DFT results

Q: What does HSE06@PBE give for a two-dimensional crystal of MoO$_3$ (both in-plane lattice constants changed by +2%)?
A: The computed minimum direct band gap is 4.482 eV.

Q: What does rev-vdW-DF2 give for trigonal SnBr$_2$ (P$\bar{3}$m1)?
A: The volume is 34.0 Å³/atom.

Q: What does GGA-PBEsol give for tetragonal FeRu (P4/nmm) (+3% biaxial strain in (001), no Poisson relaxation) (remark: doubtful)?
A: The total energy per atom referenced to zero strain is 34.46 meV/atom.

Q: What does r²SCAN give for a two-dimensional crystal of ordered InTe$_{0.5}$Se$_{0.5}$ (in-plane uniaxial ε = -2%, ⊥ shortest lattice translation) (remark: doubtful)?
A: The electron affinity χ is 4.01 eV.

Task: estimate the SCAN result for orthorhombic TiNi (Pmma) (at a pressure of 9 GPa).
Answer: D(E) averaged from about 0.4 eV below to about 0.4 eV above E$_F$ 0.898 states/eV per atom

Q: What does GGA-PBEsol give for tetragonal WMoRuO$_9$ (P4mm) (+2% (110) biaxial strain)?
A: The volume is 13.7 Å³/atom.

Task: estimate the GGA-PBE result for tetragonal TiTaO$_4$ (I$\bar{4}$m2) (+3% uniaxial strain parallel to [100]).
Answer: computed bandgap energy 0.00 eV

Task: estimate the GGA-PBE result for rhombohedral ordered GaP$_{0.4}$As$_{0.6}$ (R3m).
Answer: E$_{form}$ -0.37 eV atom⁻¹

Task: estimate the GGA-PBE result for orthorhombic ZnPtO$_3$ (Cmcm) (at a pressure of 6 GPa).
Answer: computed minimum direct band gap 1.463 eV

Q: What does r²SCAN+rVV10 give for pyrite-type PtSb$_2$ (Pa$\bar{3}$)?
A: The computed bandgap energy is 0.00 eV.
As measured, it has a band gap of 0.1 eV (pyrite, indirect, optical absorption).

Q: What does HSE give for orthorhombic SrCaTiSnO$_6$ (Pmm2)?
A: The computed bandgap energy is 4.95 eV.

Q: What does PET-OMat-S (machine-learned potential) give for trigonal In$_4$ScYAs$_5$N (P3m1)?
A: The E$_{form}$ is -0.33 eV atom⁻¹.

Task: estimate the HSE06@PBE result for orthorhombic BaSnO$_3$ (Imma) ([001] axis strained by +1.6%, remaining dimensions unchanged).
Answer: computed minimum direct band gap 2.275 eV
Experiment gives unstrained BaSnO3 (cubic perovskite, Pm-3m) a smallest direct gap of 3.1 eV (single crystal, optical transmission).

Task: estimate the SCAN result for zinc-blende InP (F-43m).
Answer: volume 25.4 Å³/atom
In the lab, it shows a volume of 25.03 Å³/atom (diffraction).

Task: estimate the GGA-PBE result for SiAs2O7 (P63/m) (remark: without LO-TO splitting).
Answer: ω$_{max}$(Γ) 1036 cm^-1

Q: What does GGA-PBE give for In (Fm-3m)?
A: The D(E) averaged from about 0.2 eV below to about 0.2 eV above E$_F$ is 0.476 states/eV per atom, the average electron speed at the Fermi level is 13.84 10⁵ m/s, the G$_H$ is 2.96 GPa, the modulus of elasticity (Hill average) is 8.65 GPa, the elastic constant C$_{11}$ is 36.50 GPa and the elastic constant C$_{12}$ is 35.86 GPa.
Experimentally, In (A6, I4/mmm) has a shear modulus of 3.68 GPa. Experimentally, In (tetragonal, I4/mmm) has a Young's modulus of 10.79 GPa.

Task: estimate the GGA-PBE result for tetragonal CaSe$_2$ (I4/mmm) (remark: doubtful: the gap is so narrow that the bands may be inverted).
Answer: electron band mass 0.32 mₑ

Q: What does revPBE give for cubic Y$_2$CaSe$_4$ (Fd$\bar{3}$m)?
A: The directional harmonic mean hole mass ⟨1/m$_h$*⟩⁻¹ is 0.729 mₑ.

Q: What does r²SCAN give for tetragonal ScPb$_2$SbO$_6$ (P4/mmm) (+2.4% (100) biaxial strain)?
A: The c lattice constant is 4.170 Å, the density is 8.156 g/cm3, the average nearest-neighbor distance is 2.164 Å, the smallest first-neighbour distance of scandium is 2.085 Å, the longest center-to-vertex distance in the Sc coordination polyhedron is 2.116 Å and the strain perpendicular to the (100) plane is -1.731 %.

Q: What does GGA-PBEsol give for trigonal ZrWMo$_4$N$_6$ (P3m1) (+1.2% uniaxial strain parallel to [1$\bar{1}$00])?
A: The D(E) averaged from about 0.4 eV below to about 0.4 eV above E$_F$ is 0.417 states/eV per atom, the total energy per atom referenced to zero strain is 2.044 meV/atom and the uniaxial normal stress (compression negative) is 5.564 GPa.

Q: What does PET-OMAD-S (machine-learned potential) give for AgInTe2 (R3m)?
A: The volume is 26.6 Å³/atom.
In experiments on AgInTe2 (I-42d), the volume is 33.02 Å³/atom (diffraction).

Task: estimate the GGA-PBE result for monoclinic Sc$_3$Zn$_2$InO$_8$ (Cm) (+1.5% biaxial strain in (010), no Poisson relaxation).
Answer: average nearest-neighbor distance 2.065 Å, smallest first-neighbour distance of zinc 2.011 Å and longest center-to-vertex distance in the Zn coordination polyhedron 2.098 Å

Task: estimate the r²SCAN result for orthorhombic Ba$_2$LaCu$_2$TlO$_7$ (Pmm2) (remark: doubtful).
Answer: D(E) averaged from about 0.4 eV below to about 0.4 eV above E$_F$ 0.132 states/eV per atom

Task: estimate the GGA-PBEsol result for B2 RuGa (Pm$\bar{3}$m).
Answer: volume 13.4 Å³/atom
As measured, it has a volume of 13.64 Å³/atom (diffraction).

Q: What does r²SCAN give for a two-dimensional crystal of NbW$_3$S$_8$ (uniaxial ε = -2.4% along the shortest lattice translation)?
A: The D(E) averaged from about 0.2 eV below to about 0.2 eV above E$_F$ is 0.329 states/eV per atom.

Q: What does GGA-PBEsol give for Ge3C (P3m1) (+4.5% shear strain between [1-100] and [0001])?
A: The D(E) averaged from about 0.2 eV below to about 0.2 eV above E$_F$ is 0.192 states/eV per atom, the total energy per atom referenced to zero strain is 5.443 meV/atom and the shear stress component is 2.256 GPa.

Q: What does GGA-PBEsol give for 10H-ZnS (P63mc) (-3% uniaxial strain along [1-100])?
A: The volume is 19.0 Å³/atom.
When unstrained ZnS (10-layer polytype, P63mc) is measured, the volume is 19.76 Å³/atom (diffraction).

Q: What does GGA-PBE give for rhombohedral YMnO$_3$ (R3) (remark: not the ground state)?
A: The E$_{form}$ is -2.61 eV atom⁻¹.

Q: What does r²SCAN give for hexagonal RhCo (P$\bar{6}$m2) (+1.5% (11$\bar{2}$0) biaxial strain)?
A: The net spin moment is 1.38 μB per atom.

Task: estimate the GGA-PBEsol result for cubic CsAlO$_2$ (Fd$\bar{3}$m) (remark: without LO-TO splitting).
Answer: ω$_{max}$(Γ) 901 cm^-1

Task: estimate the GGA-PBEsol result for AuCu3-type YSn$_3$.
Answer: average electron speed at the Fermi level 7.239 10⁵ m/s, G$_H$ 21.62 GPa, modulus of elasticity (Hill average) 58.46 GPa, elastic constant C$_{11}$ 81.19 GPa, elastic constant C$_{12}$ 58.35 GPa and elastic constant C$_{44}$ 33.09 GPa

Q: What does GGA-PBE give for tetragonal ordered PbS$_{0.2}$Te$_{0.8}$ (I4/mmm) (applied [001]–[100] shear of +3.38%)?
A: The electron band mass is 0.17 mₑ.